monoclinic ordered CGe0.5Si0.5 (No. 12)
functional: GFN1-xTB (tight binding)
atomic volume: 12.5 Å³ per atom

orthorhombic FeLiNO4 (No. 62)
functional: HSE06
remark: not the ground state
net spin moment: 0.57 Bohr magnetons per atom

orthorhombic Li2MgS4Si (No. 31)
functional: PBE0
calculated band gap: 5.23 eV

trigonal BaCd2P2 (No. 164)
functional: PBEsol
isotropic shear modulus μ (Hill approximation): 34.96 GPa
VRH Young's modulus: 87.39 GPa
elastic stiffness constant C11: 112.8 GPa
elastic stiffness constant C12: 33.30 GPa
elastic stiffness constant C13: 33.23 GPa

C (carbon), isolated sheet, under an in-plane biaxial strain of +1.2%
functional: PBEsol
energy difference ΔE with respect to the unstrained lattice: 9.487 meV/atom
mean in-plane 2D stress (positive = tensile): 4.781 N/m

cubic AgAsCl6Cs2 (No. 225), in the Cs2AgSbCl6 lattice
functional: WC
calculated band gap: 1.35 eV

orthorhombic Al2In2N3P (No. 25), under uniaxial strain of +1.5% in the [100] direction
functional: LDA
d_max from N to its first coordination shell: 2.169 Å
avg. transverse strain εT: -0.505 %

GeSb2Se4, sheet, +2% uniaxial strain in its plane, at right angles to a shortest lattice vector, other dimensions held
functional: r2SCAN
remark: doubtful
ionization potential (IP): 5.00 eV

trigonal HfSSe (No. 156), under uniaxial strain of -1.5% in the [1-100] direction
functional: PBE+D3(BJ)
lowest zone-center optical phonon frequency (negative if imaginary): 107.3 cm⁻¹

cubic triiron tetraoxide
functional: SevenNet-0 (machine-learned potential)
atomic volume: 11.2 Å³ per atom
expt.: volume 10.53 Å³/atom (10 K, diffraction)

cubic Ag3Cl4Li (No. 215)
functional: PBE
static εr: 6.8

tetragonal Ca2FeNbO6 (No. 123)
functional: PBE
net spin moment: 0.31 Bohr magnetons per atom